Within DFT (PBEsol), FePtNi2 in Pmma (+3% (100) biaxial strain, out-of-plane dimension fixed) is found to have a mean NN distance of 2.525 Å, a shortest Pt–neighbor distance in the first coordination shell of 2.618 Å and a distance from platinum to the furthest atom in its first coordination sphere of 2.669 Å.
Within DFT (PBEsol), ordered CdMnSe0.5Te1.5 in Cm ((001)-plane biaxial strain: +3%) is found to have a maximum spin magnetic moment on a single atom of 4.175 μB, a strain energy of 7.831 meV/atom and a mean in-plane normal stress in the tension-positive convention of 1.405 GPa.
K3CoF5 in I4/mcm was studied in PBE+U, where its E_f equals -2.75 eV/atom.
Within GLLB-SC, ordered Ba0.5Sr0.5HfO3 in P4/mmm is found to have a calculated band gap of 6.73 eV.
SnGeN2 in Ima2 (+0.5% biaxial strain in the (001) plane) was studied in DFT (PBE), where its distance from germanium to the furthest atom in its first coordination sphere equals 1.932 Å and its relative change in the (001) interplanar spacing equals -0.199 %.
Within WC, Co3N4 in Fd-3m is found to have a density of states within about 0.4 eV of the Fermi energy of 0.764 states/eV per atom.
ordered Sn0.1Si0.4Ge0.5 in I-4m2 ((001)-plane biaxial strain: -1.5%) was studied in HSE06 hybrid DFT (remark: doubtful: the step to a band edge, which was taken from another method's bands, may not hold here), where its calculated band gap equals 0.86 eV.
trigonal Te in P3121 (+3% biaxial strain in the (0001) plane, other dimensions held) was studied in DFT-LDA, where its strain energy equals 11.52 meV/atom and its mean in-plane normal stress in the tension-positive convention equals 1.789 GPa.
A sheet of SnTe was studied in HSE06@PBE, where its ionization energy equals 3.87 eV.
Within vdW-DF-cx, Sn (tin) in P63/mmc ((11-20)-plane biaxial strain: -0.8%) is found to have a density of states within about 0.2 eV of the Fermi energy of 0.038 states/eV per atom, a strain energy of 1.092 meV/atom and a mean in-plane normal stress in the tension-positive convention of -0.639 GPa.
Within DFT-LDA, ordered Ge0.25Si0.75C in P3m1 is found to have a calculated direct gap Eg,dir of 3.228 eV.
A sheet of PtS2 (+4.8% biaxial strain in its plane) was studied in rSCAN, where its conduction band minimum below the vacuum level equals 4.98 eV.
Ag2CuSn in P3m1 was studied in DFT (PBEsol) (remark: doubtful), where its mean Fermi speed equals 9.273 10⁵ m/s.
RbBiF4 in R-3m (on the lattice of KBiF4) was studied in DFT-LDA (remark: without LO-TO splitting), where its highest optical phonon frequency at Γ equals 468 1/cm.
GdScO3 (gadolinium scandate) in Pnma was studied in DFT (PBE), where its cell length a equals 5.783 Å, its b equals 8.024 Å, its cell length c equals 5.516 Å, its D_calc equals 6.492 g/cm^3, its mean NN distance equals 2.143 Å and its shortest Sc–neighbor distance in the first coordination shell equals 2.101 Å. When it is measured, a = 5.745, b = 7.931, c = 5.481 Å (orthorhombic perovskite, Pnma setting, powder X-ray diffraction, on the paper's own axes) and the density is 6.638 g/cm³ (perovskite, from unit-cell volume).
ordered WS0.5Se1.5 in C2/m (shear strain of +1.5% between the [010] and [100] directions) was studied in rev-vdW-DF2, where its calculated band gap equals 0.90 eV.
TiTaNb2Co8 in R3m was studied in r2SCAN meta-GGA, where its cell volume per atom equals 12.2 Å³ per atom.
Within DFT (PBE), Nd3Co2Ge3 in Cmcm (remark: 4f levels left out) is found to have a calculated E_CBM − E_VBM over the mesh k-points only (may exceed the true Eg, taken as 0 if below 0.1 eV) of 0.00 eV.
Within PET-OMAD-S+D3(BJ) (machine-learned potential), Zn2Cd2SeTe3 in C2 is found to have an E_f of -0.35 eV/atom.
B5P3As2 in R3m was studied in MACE-MPA-0 (machine-learned potential), where its cell volume per atom equals 12.6 Å³ per atom.
delafossite CuRhO2 in R-3m (+3.6% biaxial strain in the (0001) plane, other dimensions held) was studied in DFT (PBE), where its mean NN distance equals 1.936 Å, its shortest O–neighbor distance in the first coordination shell equals 1.879 Å and its distance from oxygen to the furthest atom in its first coordination sphere equals 2.109 Å.
Within DFT (PBE), TiNiSi2 in Pmn21 is found to have a D_calc of 5.141 g/cm^3, a mean NN distance of 2.425 Å, a cell length a of 3.813 Å, a b of 5.527 Å, a cell length c of 4.988 Å and a mean distance between the titanium site and the 16 closest atoms of 2.924 Å.
Nb2Si2Ge3C in Fmm2 was studied in DFT (PBE), where its cell volume per atom equals 17.8 Å³ per atom.
ZrSi4C5 in R3m was studied in SevenNet-l3i5 (machine-learned potential), where its cell volume per atom equals 11.7 Å³ per atom.
Within rev-vdW-DF2, Ru4IrCu3Al6 in Amm2 ((001)-plane biaxial strain: +1.5%) is found to have a density of states within about 0.4 eV of the Fermi energy of 0.514 states/eV per atom.
ordered Cd0.5Hg0.5Te in P3m1 ((0001)-plane biaxial strain: +1.5%) was studied in DFT-LDA, where its strain energy equals 3.712 meV/atom and its mean in-plane normal stress in the tension-positive convention equals 1.149 GPa.
Within r2SCAN meta-GGA, ordered In0.75Sc0.25N in P3m1 is found to have a cell volume per atom of 15.3 Å³ per atom.
14H-silicon carbide (+1.6% uniaxial strain parallel to [1-100]) was studied in r2SCAN meta-GGA, where its conduction-band effective mass equals 0.45 m0. In experiments on unstrained SiC (phase not stated), the electron mass is 0.6 m_e (mean value).
Hg4Te3Se in P-43m (on the lattice of Cd4Te3Se) was studied in DFT-LDA, where its bulk modulus equals 54 GPa.
Within DFT (PBEsol), a two-dimensional crystal of LiSe4Br is found to have a calculated band gap of 0.00 eV.
GaScSi2O7 in C2 was studied in DFT (PBEsol) (remark: doubtful: it includes the strain energy of another functional's geometry), where its E_f equals -2.81 eV/atom.
Within GFN1-xTB (tight binding), ordered GaP0.5As0.25Sb0.25 in R3m is found to have an elastic tensor component C44 of 25.25 GPa, a ν (Hill average) of 0.313, an empirically estimated Vickers hardness of 4.004 GPa, an isotropic aggregate VP of 4.610 km/s, a transverse acoustic velocity vT in polycrystalline form of 2.405 km/s and a ΘD (elastic) of 276.5 K.